Simulation summary

Q: What does r2SCAN+rVV10 give for hexagonal HfTaSi [No. 189]?
A: The computed E_gap is 0.00 eV.

Q: What does r2SCAN meta-GGA give for tetragonal SrMg₂InGe [No. 107] (at 4.5 GPa)?
A: The near-Fermi-level density of states (DOS, window half-width ≈ 0.2 eV) is 0.222 states/eV per atom.

Q: What does HSE12s give for tetragonal HfFe₂Pd₉ [No. 123] (+2% biaxial strain in the (110) plane, other dimensions held)?
A: The computed E_gap is 0.00 eV.

Q: What does HSE12 give for CsZn4P3 [R-3m]?
A: The computed direct band gap is 1.562 eV.

Q: What does HSE03 give for trigonal Pb₅SnS₅Te [No. 156]?
A: The computed E_gap is 0.27 eV.

Task: estimate the RPA@r2SCAN result for trigonal Ta₅Mo [No. 164].
Answer: formation energy from the elements -0.04 eV/atom

Task: estimate the r2SCAN meta-GGA result for trigonal InAl₂N₂As [No. 156] (on the lattice of GaAl2N2As).
Answer: computed E_gap 0.00 eV

Q: What does HSE06 hybrid DFT give for tetragonal TaAg [No. 129] (remark: doubtful: it includes the strain energy of another functional's geometry)?
A: The formation energy from the elements is 0.32 eV/atom.

Task: estimate the HSE06+D3 result for triclinic C₉H₇N₅ [No. 2].
Answer: a-axis lattice constant 5.685 Å, length of lattice vector b 7.225 Å, c 11.29 Å, crystallographic density D_x 1.426 g/cc, average nearest-neighbor distance 1.163 Å and smallest first-neighbour distance of hydrogen 1.078 Å

Task: estimate the PET-OMat-S+D3(BJ) (machine-learned potential) result for Cd3Mg3SSe5 [P3m1].
Answer: softest optical mode frequency at q = 0 (negative if unstable) 22.73 1/cm

Task: estimate the HSE06 hybrid DFT result for cubic Be₅Fe [No. 216] (+3% uniaxial strain along [001]).
Answer: net magnetic moment μ 0.39 μB per atom

Task: estimate the r2SCAN meta-GGA result for tetragonal In₃Ga₂Sb₅ [No. 119] (+4.5% shear strain between [110] and [001]).
Answer: average nearest-neighbor distance 2.728 Å, smallest first-neighbour distance of indium 2.800 Å and largest In–ligand distance in the first coordination shell 2.835 Å

Q: What does PET-OMAD-S+D3(BJ) (machine-learned potential) give for tetragonal Al₄SnSiTe₂ [No. 82] (-1% biaxial strain in the (001) plane)?
A: The total energy per atom referenced to zero strain is 1.267 meV atom⁻¹ and the avg. in-plane stress (+ = tension) is -0.751 GPa.

Task: estimate the BEEF-vdW result for rhombohedral In₃GaAsSb₃ [No. 160] (+1.6% biaxial strain in the (10-10) plane).
Answer: volume 34.6 A^3/atom

Q: What does rev-vdW-DF2 give for monoclinic Po₃AsP [No. 13] (+2.25% biaxial strain in the (100) plane, other dimensions held)?
A: The total energy per atom referenced to zero strain is 7.917 meV atom⁻¹ and the avg. in-plane stress (+ = tension) is 1.820 GPa.

Task: estimate the HSE06 hybrid DFT result for trigonal NbMoSi₂C₄ [No. 156] (P3m1 order with 10% unlike pairs) (remark: doubtful: the average over energy may be far from the value at the Fermi level itself, and can even change the other way).
Answer: near-Fermi-level density of states (DOS, window half-width ≈ 0.4 eV) 0.294 states/eV per atom

When NbS (P63/mmc) is measured, the volume is 15.42 Å³/atom (diffraction).
Q: What does r2SCAN meta-GGA give for NiAs-type niobium(II) sulfide [No. 194]?
A: The volume is 15.6 A^3/atom.

Q: What does PET-OMat-S (machine-learned potential) give for Sc4S3 [Cmmm] (-4.5% biaxial strain in the (001) plane, other dimensions held)?
A: The total energy per atom referenced to zero strain is 54.40 meV atom⁻¹ and the avg. in-plane stress (+ = tension) is -11.33 GPa.

Q: What does rVV10 give for trigonal HfTaSe₄ [No. 164]?
A: The volume is 24.2 A^3/atom.

Q: What does AM05 give for rutile SnO2 [P42/mnm] (+3% biaxial strain in the (100) plane)?
A: The harmonic mean of the directional hole effective masses is 2.610 m_0, the total energy per atom referenced to zero strain is 17.41 meV atom⁻¹ and the avg. in-plane stress (+ = tension) is 7.604 GPa.

Q: What does DFT (PBEsol) give for tetragonal ZrRuCoGe [No. 129]?
A: The volume is 14.1 A^3/atom.

Task: estimate the M05-2X result for rhombohedral HgPb₄SSe₄ [No. 160].
Answer: computed E_gap 3.47 eV

Task: estimate the r2SCAN meta-GGA result for trigonal KCrS₂O₈ [No. 147].
Answer: volume 13.1 A^3/atom

Q: What does DFT (PBEsol) give for orthorhombic CaPdSn₂ [No. 63] (at 4 GPa)?
A: The near-Fermi-level density of states (DOS, window half-width ≈ 0.2 eV) is 0.328 states/eV per atom.